DFT results

MACE-MPA-0 (machine-learned potential) gives NbMo (space group #65) ((001) plane strained biaxially by -3%) an energy relative to the unstrained cell of 34.23 meV/atom and a mean in-plane stress, positive in tension of -11.51 GPa.
DFT (LDA) predicts that antiperovskite Sc₃TlC has a calculated band gap of 0.00 eV.
DFT-PBEsol gives K₃MoF₆ (space group #225) (pressurized to 10 GPa) a net moment of 0.30 μB/atom.
PET-OMat-S (machine-learned potential) predicts that Ag (space group #225) has a volume of 17.9 Å³/atom. In the lab, it shows a volume of 16.87 Å³/atom (diffraction).